Calculated properties

Zr<sub>3</sub>Mo<sub>3</sub>GaSn (space group No. 146), +0.75% uniaxial deformation along [1-100] by MACE-MPA-0 (machine-learned potential) → volume 18 Å³/atom
GeSnO<sub>4</sub> (space group No. 65) by DFT (PBEsol) → volume 11 Å³/atom
TaNb<sub>3</sub>O<sub>8</sub> (space group No. 12), P = 5 GPa by DFT (PBEsol) → volume 11 Å³/atom
YFe<sub>3</sub> (space group No. 166), +0.75% uniaxial deformation along [0001] by DFT (PBEsol) → volume 14 Å³/atom
CoNi<sub>7</sub>Al<sub>8</sub> (space group No. 47), under biaxial strain of -1% in the (001) plane by DFT (PBE) → volume 12 Å³/atom
SiGe (space group No. 44) by MACE-MPA-0 (machine-learned potential) → volume 22 Å³/atom
WMo (space group No. 65), under biaxial strain of +3% in the (010) plane by CHGNet 0.3.0 (machine-learned potential) → volume 16 Å³/atom
h-BN, P = 2 GPa by GFN1-xTB (tight binding) → volume 8 Å³/atom; vs measured: BN (P63/mmc) at ambient pressure: volume 9.04 Å³/atom (diffraction)
MgSc2GeO6 (space group P21/c), at 5 GPa by MACE-MPA-0 (machine-learned potential) → volume 10 Å³/atom
Nb<sub>2</sub>W<sub>2</sub>SSe<sub>7</sub> (space group No. 156), P = 2 GPa by r2SCAN+D3(BJ) → volume 20 Å³/atom
HfNb<sub>2</sub>CrC<sub>4</sub> (space group No. 160) by DFT (r2SCAN) → volume 11 Å³/atom
CuAgInSn (space group P3m1), +2% biaxial strain in the (10-10) plane by DFT (LDA) → volume 21 Å³/atom
IrCo<sub>2</sub> (space group No. 164), under biaxial strain of +1.6% in the (0001) plane by DFT (PBEsol) → volume 12 Å³/atom
Mg6N2PSb (space group P4/mmm), -3.6% uniaxial strain along [110] by SevenNet-0 (machine-learned potential) → volume 15 Å³/atom
CdSiCS (space group No. 156) by DFT (PBE) → volume 16 Å³/atom
Ti2Fe4SnC (space group P4/mmm), at 4 GPa by DFT (PBEsol) → volume 11 Å³/atom
AlN (space group Fm-3m), -3% biaxial strain in the (001) plane by DFT (PBE) → volume 8 Å³/atom; vs measured: unstrained AlN (P63mc): volume 10.43 Å³/atom (diffraction)
V<sub>2</sub>HfSi (space group No. 225), +1% uniaxial deformation along [001] by MACE-MPA-0 (machine-learned potential) → volume 15 Å³/atom
MgCu2-type SrAl2 (space group Fd-3m) by PET-OMat-S (machine-learned potential) → volume 24 Å³/atom
alpha-Fe by EAM (force field) → volume 12 Å³/atom; vs measured: volume 11.73 Å³/atom (diffraction)
NiO (space group No. 166), +2% uniaxial deformation along [11-20] by rigid-ion Morse (force field) → volume 9 Å³/atom; vs measured: unstrained NiO (Fm-3m): volume 9.11 Å³/atom (diffraction)
MgZn4S4Se (space group R3m) by DFT (PBEsol) → volume 21 Å³/atom
BiSbO<sub>4</sub> (space group No. 65) by SevenNet-l3i5 (machine-learned potential) → volume 15 Å³/atom; vs measured: BiSbO4 (C2/c): volume 12.86 Å³/atom (293 K, diffraction)
Cd5Hg3Te8 (space group Pm), Pm order with 50% unlike pairs by DFT (LDA) → volume 33 Å³/atom